Calculated properties

Q: What does DFT (PBE) give for wurtzite ClLi?
A: The unit-cell edge length a is 3.933 Å, the c is 6.284 Å, the density is 1.672 g/cm³, the mean distance to the closest neighbouring atom is 2.390 Å and the min. internuclear distance is 2.390 Å.
As measured, ClLi (Fm-3m) has a density of 2.07 g/cm³ (theoretical density). As measured, ClLi (P63mc) has a = 3.852, c = 6.118 Å (film, 223 K, powder X-ray diffraction).

Task: estimate the DFT (PBEsol) result for cubic AsCoS (P2_13, #198).
Answer: formation energy per atom -0.57 eV/atom